Calculated properties

PET-OMat-S (machine-learned potential) gives ordered Ga<sub>0.5</sub>Al<sub>0.5</sub>Sb (R3m) an average volume per atom of 30.1 Å3/atom. DFT (PBEsol) gives W2MoSiGe5 (C2) an average volume per atom of 14.6 Å3/atom. MACE-MPA-0 (machine-learned potential) gives Mo<sub>2</sub>Pt<sub>3</sub>Au<sub>3</sub> (P4mm) an average volume per atom of 16.7 Å3/atom. DFT (PBEsol) gives NaLi<sub>2</sub>Sc<sub>3</sub>N<sub>3</sub>Cl<sub>3</sub> (Cm) an average volume per atom of 14.7 Å3/atom. MACE-MPA-0 (machine-learned potential) predicts that B4C (Cm) has an average volume per atom of 7.3 Å3/atom. PBE+D3(BJ) gives K8Sb5P (Cm) an average volume per atom of 37.2 Å3/atom. DFT (r2SCAN) gives niningerite (magnesium sulfide) an average volume per atom of 17.5 Å3/atom. When it is measured, the volume is 17.61 Å³/atom (diffraction). DFT (PBEsol) gives CoNiSi<sub>4</sub> (P4/mmm) an average volume per atom of 12.7 Å3/atom. DFT (r2SCAN) gives rutile SnO2 (P42/mnm) an average volume per atom of 12.1 Å3/atom. Experimentally, it has a volume of 11.92 Å³/atom (diffraction). MACE-MPA-0 (machine-learned potential) predicts that Cu3Ti-type Cu<sub>3</sub>Sn has an average volume per atom of 14.4 Å3/atom. Experiment gives Cu3Sn (Pmmn) a volume of 14.05 Å³/atom (diffraction). PET-OMAD-S (machine-learned potential) gives PbBi (Fm-3m) an average volume per atom of 32.7 Å3/atom. DFT (r2SCAN) predicts that SnPb<sub>3</sub>Se<sub>4</sub> (Pm-3m) has an average volume per atom of 29.0 Å3/atom. DFT (PBEsol) gives MnFe<sub>2</sub>Pd<sub>3</sub>Ni<sub>6</sub> (Pm) an average volume per atom of 11.9 Å3/atom. SevenNet-0 (machine-learned potential) predicts that Ba3In2Sb4 (C2/m) has an average volume per atom of 37.1 Å3/atom. PET-OMat-S (machine-learned potential) predicts that MgHg<sub>2</sub>ZnTe<sub>4</sub> (I-4) has an average volume per atom of 34.3 Å3/atom. EAM (force field) predicts that L10 NiFe (P4/mmm) has an average volume per atom of 10.3 Å3/atom. As measured, it has a volume of 11.49 Å³/atom (diffraction). PET-OMAD-S (machine-learned potential) gives gallium antimonide (GaSb) (I-4m2) an average volume per atom of 22.9 Å3/atom. PET-OMAD-S+D3(BJ) (machine-learned potential) predicts that Cd2SSe (P3m1) has an average volume per atom of 25.6 Å3/atom. DFT (r2SCAN) predicts that ScPb<sub>2</sub>NbO<sub>6</sub> (Amm2) has an average volume per atom of 14.0 Å3/atom. DFT (LDA) predicts that CuAl<sub>5</sub> (P2/m) has an average volume per atom of 14.9 Å3/atom. DFT (PBE) predicts that InAlPSb (Pm) has an average volume per atom of 28.6 Å3/atom. SevenNet-0 (machine-learned potential) predicts that KLaC<sub>2</sub>O<sub>6</sub> (Pmn2<sub>1</sub>) has an average volume per atom of 14.3 Å3/atom. DFT (LDA) gives MgCu<sub>2</sub>ZnO<sub>4</sub> (Pmmm) an average volume per atom of 9.1 Å3/atom. DFT (PBE) gives diamond cubic Si (Fd-3m) an average volume per atom of 20.4 Å3/atom. In the lab, Si (Fd-3m) shows a volume of 20.02 Å³/atom (diffraction). MACE-MPA-0 (machine-learned potential) gives BaSrHfZrO<sub>6</sub> (Pmmm) an average volume per atom of 14.8 Å3/atom. PBE+D3(BJ) gives Se6TaY (#6) an average volume per atom of 22.8 Å3/atom. DFT (PBEsol) gives Ir2Cu (I4/mcm) an average volume per atom of 13.5 Å3/atom. DFT (LDA) gives Li<sub>3</sub>PSe<sub>2</sub>S<sub>2</sub> (Fmm2) an average volume per atom of 19.8 Å3/atom. MACE-MPA-0 (machine-learned potential) gives tetragonal sodium tantalate an average volume per atom of 12.3 Å3/atom. In experiments on NaTaO3 (Pnma), the volume is 12.54 Å³/atom (diffraction). DFT (r2SCAN) gives PdAuSn<sub>8</sub> (C222) an average volume per atom of 24.8 Å3/atom. PET-MAD-S 1.6 (machine-learned potential) predicts that LiMgF<sub>3</sub> (Cmcm) has an average volume per atom of 9.7 Å3/atom. DFT (PBE) predicts that HfWN<sub>2</sub> (P-6) has an average volume per atom of 11.6 Å3/atom.